Computed values

According to MACE-MPA-0 (machine-learned potential), PtNi2Si4 (R-3m) (at 3 GPa) (remark: without LO-TO splitting) has an ω_max(Γ) of 366 1/cm.
According to PET-OMat-S (machine-learned potential), trigonal ordered Ba0.5Sr0.5ZnSn (P-3m1) has a bulk modulus K of 34 GPa.
According to DFT-PBEsol, rhombohedral PbIn2SrCl6 (R3) has a direction-averaged hole mass mh (harmonic mean) of 2.948 mₑ, a GH of 4.74 GPa, an aggregate Young's modulus Y (VRH) of 13.08 GPa, an elastic modulus C11 of 31.43 GPa and an elastic modulus C12 of 22.96 GPa.
According to DFT-PBEsol, tetragonal Mo3TiC2N2 (I4/mmm) has a volume of 9.9 Å3/atom.
According to DFT-PBEsol, Ag3AuAl4 (I4mm) has a volume of 16.3 Å3/atom.
According to DFT (LDA), monoclinic AuNa4Br2Cl (P2/m) has a calculated lowest direct band-gap energy E_dir of 2.282 eV.
According to DFT (r2SCAN), rhombohedral ordered Cd0.6Hg0.4S0.8Te0.2 (R3m) has a lowest optical-branch frequency at the BZ center (negative for an imaginary mode) of 16.49 1/cm.
According to DFT (r2SCAN), cubic perovskite YbCsCl3 (+2.4% uniaxial strain along [110], other dimensions held) has a calculated Eg of 0.96 eV.
According to optB88-vdW, tetragonal InTi3 (P4/mmm) has a formation energy per atom of -0.08 eV atom⁻¹.
According to DFT (r2SCAN), LaZrSi3 (P63/mmc) has a mass per unit volume of 4.921 g/cm3, a nearest-neighbor distance averaged over all atoms of 2.621 Å, an a-axis lattice constant of 6.314 Å, a cell parameter along the c axis of 6.145 Å and a mean distance d_avg of the 8 nearest atoms from the Zr site of 2.820 Å.
According to MACE-MPA-0 (machine-learned potential), trigonal PbCsSbBr6 (P312) has a formation energy per atom of -1.19 eV atom⁻¹.
At the SG4 level, tetragonal CsIF (I4/mmm) shows a bulk modulus K of 16 GPa.
At the rVV10 level, 2H-vanadium(IV) sulfide (P6_3/mmc) shows a lowest optical-branch frequency at the BZ center (negative for an imaginary mode) of 28.93 1/cm.
At the DFT-PBEsol level, tetragonal ordered Mg0.5Hg0.5S (P-4m2) (at 2 GPa) shows a ΔV/V0 of -3.143 %.
According to DFT (r2SCAN), rhombohedral La2MgGeO6 (R-3) (at 15 GPa) (remark: without LO-TO splitting) has an ω_max(Γ) of 813 1/cm.
At the DFT-PBEsol level, monoclinic Be2RbF5 (C2) (+1.5% shear strain between [010] and [100]) shows a lowest optical-branch frequency at the BZ center (negative for an imaginary mode) of 47.16 1/cm, an average high-frequency dielectric constant of 1.883 and a n∞ (orientational average) of 1.372. When unstrained Be2RbF5 (phase not stated) is measured, the refractive index is 1.332 (mean index).
At the PET-OMAD-S (machine-learned potential) level, triclinic HgAuAgSiSeTe3 (P1) shows a volume of 28.5 Å3/atom.
According to r²SCAN+rVV10, trigonal HgSiAsH (P3m1) has an electron effective mass m* of 0.25 mₑ.
At the r²SCAN-L level, orthorhombic CuAl2 (copper dialuminide) (Immm) shows a volume of 14.2 Å3/atom. In experiments on CuAl2 (I4/mcm), the volume is 14.96 Å³/atom (diffraction).
According to r²SCAN+SOC, CuTe2S (Cm) has a volume of 24.7 Å3/atom.
At the r²SCANh level, trigonal Mg4Hg2SeTe5 (P3m1) (+1.6% uniaxial strain along [11-20]) shows a calculated lowest direct band-gap energy E_dir of 0.719 eV.
According to DFT (r2SCAN), orthorhombic Al2CoRu (Cmmm) has a formation energy per atom of -0.64 eV atom⁻¹.
At the DFT-PBEsol level, rhombohedral SnRh2Ba (R-3m) (+0.75% uniaxial strain along [0001]) shows a lowest optical-branch frequency at the BZ center (negative for an imaginary mode) of 54.91 1/cm.
At the DFT-PBEsol level, orthorhombic TeSeO6 (Pnn2) shows a volume of 11.8 Å3/atom.
At the hybrid DFT (HSE06) level, CaZnAl6 (P4/mmm) shows a calculated Eg of 0.00 eV.
At the DFT (r2SCAN) level, tetragonal SrCsH2F (P4/mmm) (+1% biaxial strain in the (001) plane) shows a lowest optical-branch frequency at the BZ center (negative for an imaginary mode) of 38.64 1/cm, an average high-frequency dielectric constant of 2.724, a n∞ (orientational average) of 1.650 and a signed birefringence (nε − nω) of -0.015.
According to PBE0, ScAlN2 (R-3m) (at 10 GPa) has a calculated Eg of 2.56 eV.
At the hybrid DFT (HSE06) level, orthorhombic VLiMgO4 (Cmcm) shows a lowest optical-branch frequency at the BZ center (negative for an imaginary mode) of 118.0 1/cm.
At the HISS level, Sn (C2/m) shows a calculated Eg of 0.00 eV. As measured, Sn (α) has a band gap of 0.0 eV (300 K, direct).
According to DFT (r2SCAN), tetragonal InB2N2P (I-4m2) (remark: doubtful: the gap is so narrow that the bands may be inverted) has an electron effective mass m* of 0.22 mₑ.
At the optB86b-vdW level, Cd3Pt4Cu (I4/mmm) shows a calculated Eg of 0.00 eV.
At the hybrid DFT (HSE06) level, tetragonal ordered LaSc2In1.5Ga1.5 (I4/mmm) shows a calculated Eg of 0.00 eV.